First-principles data

With HSE06, we obtain for černýite (copper cadmium tin sulphide) a mean atomic volume of 22 A^3/atom. With r2SCAN, we obtain for carborundum in Cm a mean atomic volume of 11 A^3/atom. Measurements on SiC (R3m) find a volume of 10.35 Å³/atom (diffraction). Calculations on ordered PbS0.5Te0.5 in C2/m with PET-OMat-S (machine-learned potential) yield a mean atomic volume of 31 A^3/atom. Calculations on As1 Ba1 K1 in F-43m with SOGGA yield a mean atomic volume of 38 A^3/atom. With PBEsol, we obtain for As2 Cs1 Se7 V1 in C2 a mean atomic volume of 29 A^3/atom. Calculations on HfTiP in P-62m (+1% uniaxial strain along [11-20]) with r2SCAN yield a mean atomic volume of 16 A^3/atom. Calculations on zinc-blende beryllium selenide ((111) biaxial strain, ε = -3%) with GFN1-xTB (tight binding) yield a mean atomic volume of 16 A^3/atom. With PBEsol, we obtain for Ga2 O7 Si2 in C2/m a mean atomic volume of 10 A^3/atom. Calculations on ordered Si0.25Ge0.75 in P3m1 ((0001) biaxial strain, ε = +1.5%) with GFN1-xTB (tight binding) yield a mean atomic volume of 24 A^3/atom. Calculations on Sb1 Sc1 Sr1 in I4/mmm with SevenNet-l3i5 (machine-learned potential) yield a mean atomic volume of 30 A^3/atom. With r2SCAN, we obtain for ordered Mg0.875Zn0.125O in R-3m a mean atomic volume of 9 A^3/atom. With PBEsol+D3(BJ)-ATM, we obtain for delafossite LaCuO2 in R-3m ((10-10) biaxial strain, ε = +0.8%) a mean atomic volume of 18 A^3/atom. In the lab, unstrained LaCuO2 (R-3m) shows a volume of 18.10 Å³/atom (diffraction). Calculations on Al2 C6 Cl10 N2 S4 in P-1 (at 0.5 GPa) with MACE-MPA-0+D3(BJ) (machine-learned potential) (remark: doubtful: it relaxed to a cell whose proportions differ from the given one's by over 8%) yield a mean atomic volume of 22 A^3/atom. Experiment gives Al2 C6 Cl10 N2 S4 (P-1) at ambient pressure a volume of 22.63 Å³/atom (293 K, diffraction). With rev-vdW-DF2, we obtain for Bi1 P1 S6 Sn1 in R3 ((0001) biaxial strain, ε = -1.5%) a mean atomic volume of 22 A^3/atom. Calculations on AlYCu2 in Fm-3m with OFR2 yield a mean atomic volume of 16 A^3/atom. Calculations on Ir3 Pt4 W1 in I4/mmm with PBEsol yield a mean atomic volume of 15 A^3/atom. With GFN1-xTB (tight binding), we obtain for Ga3SbAs4 in P3m1 a mean atomic volume of 25 A^3/atom. With LDA, we obtain for CTe2 in Pbcn (at 2 GPa) a mean atomic volume of 26 A^3/atom. With PBEsol, we obtain for B4 Cr3 W1 in Pc ((001) biaxial strain, ε = -1.2%) a mean atomic volume of 9 A^3/atom. With PBEsol, we obtain for Ag1 Cu1 in P4/mmm a mean atomic volume of 14 A^3/atom. Calculations on B2 VRu (initial space group P4/mmm) with mBEEF yield a mean atomic volume of 13 A^3/atom. In experiments on it, the volume is 13.50 Å³/atom (diffraction). Calculations on Lu1 O1 P1 V1 in Pmma ((100) biaxial strain, ε = -1%) with HSE06 yield a mean atomic volume of 17 A^3/atom. Calculations on As1 S4 Sc4 in C2/m (under uniaxial strain of +1.5% in the [100] direction) with PBEsol yield a mean atomic volume of 20 A^3/atom. Calculations on Ca1 Co1 S6 Sr2 in P2_1/c with PET-OMat-S (machine-learned potential) yield a mean atomic volume of 22 A^3/atom.